First-principles data

When AlAsO4 (F-43m) is calculated with PBEsol+U, the average volume per atom is 20.1 A^3/atom. Measurements on AlAsO4 (P3121) find a volume of 13.66 Å³/atom (diffraction).
We ran MACE-MPA-0 (machine-learned potential) on the cesium calcium cadmium sulfide Cs2CaCd2S4 (C2/m) (uniaxially strained by +2.4% along [100]) and found that its average volume per atom is 30.7 A^3/atom.
We ran HSE06 hybrid DFT on TaPd5 (Cmmm) and found that its average volume per atom is 15.1 A^3/atom.
We ran r2SCAN meta-GGA on BaHfS3 (C2/m) and found that its average volume per atom is 25.8 A^3/atom.
When CGe4Si (P3m1) is calculated with r²SCAN+SOC, the average volume per atom is 18.7 A^3/atom.
We ran PBEsol+D3 on CdZnSi2As4 (I-4) and found that its average volume per atom is 22.4 A^3/atom.
We ran r2SCAN meta-GGA on intermetallic Nb2Ni3Co (R-3m) (external pressure of 2.5 GPa) and found that its average volume per atom is 12.5 A^3/atom.
We ran TPSS on ScPt2In (Fm-3m) and found that its average volume per atom is 17.6 A^3/atom.
When ordered ScTe1.75Se0.25 (Cm) is calculated with GGA-PBEsol, the average volume per atom is 25.2 A^3/atom.
We ran r2SCAN meta-GGA on HfO8SiZr2 (I-42m) (external pressure of 15 GPa) and found that its average volume per atom is 10.1 A^3/atom.
We ran HSE06 hybrid DFT on L21 Co2FeGe and found that its average volume per atom is 11.7 A^3/atom.
We ran GGA-PBEsol on CGe3 (C2/m) and found that its average volume per atom is 16.8 A^3/atom.
We ran HSE06 hybrid DFT on intermetallic Sr2RuGa (R3m) (under biaxial strain of -0.75% in the (0001) plane) and found that its average volume per atom is 32.7 A^3/atom.
We ran r2SCAN meta-GGA on ordered K3Au2Br0.5Cl0.5 (I4/mmm) and found that its average volume per atom is 30.0 A^3/atom.
We ran DFT-LDA on intermetallic CaIn2Zn2 (Fmmm) and found that its average volume per atom is 21.0 A^3/atom.
When B2Ir2LuN (I4/mmm) is calculated with GGA-PBEsol, the average volume per atom is 11.9 A^3/atom.
When intermetallic NiPd3In4 (Im-3m) is calculated with r2SCAN meta-GGA, the average volume per atom is 17.0 A^3/atom.
We ran AM05 on intermetallic MgZrRu4 (F-43m) and found that its average volume per atom is 15.6 A^3/atom.
We ran PET-OMAD-S+D3(BJ) (machine-learned potential) on Cl2HgSb2Se2 (C2/m) (under biaxial strain of +0.8% in the (001) plane) and found that its average volume per atom is 25.5 A^3/atom.
When intermetallic ScAgIn (Pm) is calculated with GGA-PBEsol (remark: doubtful: it relaxed to a cell whose proportions differ from the given one's by over 8%), the average volume per atom is 20.2 A^3/atom.
We ran r²SCAN+rVV10 on Ti4AgAl5 (P4/mmm) and found that its average volume per atom is 16.0 A^3/atom.
When ordered CdS0.2Se0.8 (I4/mmm) is calculated with BEEF-vdW, the average volume per atom is 23.8 A^3/atom.
We ran HSE06 hybrid DFT on Ba2CuAgN (P4/mmm) and found that its average volume per atom is 25.1 A^3/atom.
We ran vdW-DF-cx on ClH3Si (Cmc2_1) (external pressure of 4 GPa) and found that its average volume per atom is 12.2 A^3/atom.
When the lead mercury sulfide PbHgS2 (Pmc2_1) is calculated with PET-OMat-S (machine-learned potential), the average volume per atom is 30.9 A^3/atom.
When Al4P3As (Amm2) (-3% biaxial strain in the (010) plane) is calculated with r2SCAN meta-GGA, the average volume per atom is 20.2 A^3/atom.
We ran r²SCAN+D3(BJ) on monoclinic GaTe (uniaxially strained by +4.5% along [010]) and found that its average volume per atom is 31.0 A^3/atom. As measured, unstrained GaTe (C2/m) has a volume of 29.94 Å³/atom (diffraction).
When intermetallic Cd2AuZn3 (R-3m) is calculated with r2SCAN meta-GGA, the average volume per atom is 17.1 A^3/atom.
When the potassium calcium cadmium antimonide K2CaCdSb2 (P-4m2) is calculated with r²SCAN+rVV10+SOC, the average volume per atom is 34.0 A^3/atom.
When the zinc mercury sulfide Zn2HgS3 (I2_12_12_1) is calculated with HSE06 hybrid DFT, the average volume per atom is 19.6 A^3/atom.
We ran MACE-MPA-0 (machine-learned potential) on intermetallic SrAgBi (I4_1md) (external pressure of 1 GPa) and found that its average volume per atom is 31.2 A^3/atom. Experimentally, SrAgBi (P63/mmc) at ambient pressure has a volume of 29.10 Å³/atom (diffraction).
We ran vdW-DF3-opt1 on the cesium zinc lead chloride Cs2ZnPbCl6 (Fm-3m) and found that its average volume per atom is 29.0 A^3/atom.